1. tetragonal VLuNO (P4/mmm), +4.5% isotropic strain within the (001) plane: TASK largest spin moment on one atom 2.495 μB
2. monoclinic UNaKCl6 (Cm): PBEsol+SOC largest spin moment on one atom 1.590 μB, largest orbital moment on one atom, in size 3.142 μB
3. SrMnSO6 (P312): GGA-PBEsol largest spin moment on one atom 2.642 μB, magnetocrystalline anisotropy (positive for an easy axis) 0.014 meV/atom, magnetocrystalline anisotropy per volume (positive for an easy axis) 0.194 MJ/m³, orbital moment of the most magnetic element -0.019 μB
4. cubic MoRb4S4 (P-43m): HSEsol largest spin moment on one atom 1.518 μB
5. ReTe2Cl12 (P-1), -2.4% uniaxial strain along [001]: HSE largest spin moment on one atom 2.549 μB
6. monoclinic V3WO8 (P2/m): HSE03 largest spin moment on one atom 1.382 μB
7. Na2OsCl6 (R-3), -0.5% biaxial strain in the (0001) plane: PBEsol+SOC largest spin moment on one atom 1.057 μB, largest orbital moment on one atom, in size 0.351 μB
8. monoclinic Ti2I5Br (Cm): PBEsol+SOC largest spin moment on one atom 0.889 μB, largest orbital moment on one atom, in size 0.049 μB
9. monoclinic RhLi5O4 (C2/m): r²SCAN largest spin moment on one atom 1.415 μB
10. Co3P2O8 (P-1): HSE (remark: doubtful: the cell isn't fully relaxed) largest spin moment on one atom 2.692 μB [experiment: Co3P2O8 (P21/c): ordered moment 3.49 μB (single crystal, for Co, 4.2 K, single-crystal neutron diffraction)]
11. monoclinic ZrCr2S4 (C2/m), opposite spins on successive (001) layers: r²SCAN largest spin moment on one atom 3.273 μB, energy relative to the ferromagnetic start 47.83 meV per Cr atom
12. orthorhombic VBa2O3H (Immm), under an applied pressure of 12 GPa: GGA-PBEsol (remark: doubtful: it relaxed to a cell whose proportions differ from the given one's by over 8%) largest spin moment on one atom 1.166 μB
13. NaUO3 (Pm-3m): LDA largest spin moment on one atom 0.925 μB [experiment: NaUO3 (Pnma): ordered moment 0.2 μB (for U, roughly, at a low temperature, by neutron diffraction, on a powder)]
14. tetragonal NdOAt (P4/nmm): HSE06+D3(BJ) largest spin moment on one atom 2.837 μB
15. monoclinic iron oxybromide (P2/c): r2SCAN+rVV10 largest spin moment on one atom 3.839 μB
16. RbCrTeO6 (P312): mBJ largest spin moment on one atom 0.889 μB
17. C8H20AsLiO4 (C2/c), at 6 GPa: r2SCAN+rVV10 largest spin moment on one atom 0.760 μB
18. triclinic AgV2O6 (P-1): PBEsol+U largest spin moment on one atom 0.407 μB
19. Na2MnSnSe4 (I-4), -1.2% uniaxial strain along [001]: r²SCAN largest spin moment on one atom 4.300 μB
20. RbUO3 (Pm-3m): TM largest spin moment on one atom 1.063 μB [experiment: ordered moment 0.2 μB (for U, roughly, at a low temperature, by neutron diffraction, on a powder)]
21. hexagonal Gd2O3 (P-3m1), +1.5% biaxial strain in the (10-10) plane: DD-r2SCANH largest spin moment on one atom 6.803 μB
22. monoclinic CuP2MoSe6 (C2): optPBE-vdW largest spin moment on one atom 2.164 μB
23. cubic perovskite NiAgF3: v2-sregTM largest spin moment on one atom 1.660 μB
24. orthorhombic MnCuCs2I5Cl (Fmm2), parallel magnetic moments: LDA largest spin moment on one atom 3.758 μB